With SevenNet-0 (machine-learned potential), we obtain for PuSb (plutonium monoantimonide) (space group Fm-3m) (ε<sub>biax</sub> = +0.75% in the (001) plane) a volume of 31 Å^3/atom. In the lab, unstrained PuSb (Fm-3m) shows a volume of 30.15 Å³/atom (diffraction). With DFT (LDA), we obtain for In<sub>2</sub>Se (indium(I) selenide) (space group Fmm2) a density of states N(E) averaged over approximately E<sub>F</sub> ± 0.2 eV of 0.336 states/eV per atom and a mean magnitude of the group velocity on the Fermi surface of 7.091 10⁵ m/s. Calculations on Ba<sub>2</sub>SrHf<sub>3</sub>O<sub>9</sub> (space group P4/mmm) (pressurized to 6 GPa) with DFT (LDA) yield a theoretical lowest direct bandgap of 3.780 eV. With vdW-DF-C09, we obtain for ordered Mg<sub>0.125</sub>Zn<sub>0.875</sub>O (space group Cm) an effective mass of electrons of 0.18 m0. Calculations on Rb<sub>2</sub>N<sub>2</sub>F (space group C2/m) with AM05 yield a volume of 21 Å^3/atom. With EAM (force field), we obtain for MoCo<sub>2</sub>Ni (space group I-4m2) a single-crystal elastic constant C11 of 115.8 GPa, a single-crystal elastic constant C12 of 193.9 GPa, a single-crystal elastic constant C13 of 137.2 GPa, a single-crystal elastic constant C33 of 183.6 GPa and a single-crystal elastic constant C44 of 86.00 GPa. Calculations on TaAg<sub>2</sub>Al<sub>2</sub>Ge (space group I4/mmm) with DFT-PBEsol yield a volume of 17 Å^3/atom. Calculations on Au<sub>5</sub>Pd<sub>2</sub>Zn (space group I4/mmm) with MACE-MPA-0 (machine-learned potential) yield a lowest optical-branch frequency at the BZ center (negative for an imaginary mode) of 59.69 1/cm. With PET-OMAD-S (machine-learned potential), we obtain for Au4In3Sn3Sb2 (space group R3m) (remark: without LO-TO splitting) a top zone-centre optical mode of 128 1/cm. Calculations on InGaSSe (space group Pmn2<sub>1</sub>) (ε<sub>biax</sub> = -2% in the (001) plane) with DFT-r2SCAN yield a volume of 24 Å^3/atom. With revTPSS, we obtain for ordered W<sub>0.5</sub>Mo<sub>0.5</sub>Te<sub>2</sub> (space group Amm2) a theoretical band gap of 0.9 eV. With DFT-PBEsol, we obtain for Sr<sub>3</sub>NiNb<sub>2</sub>O<sub>9</sub> (strontium nickel niobate) (space group P-3m1) a net spin moment of 0.1 μB per atom.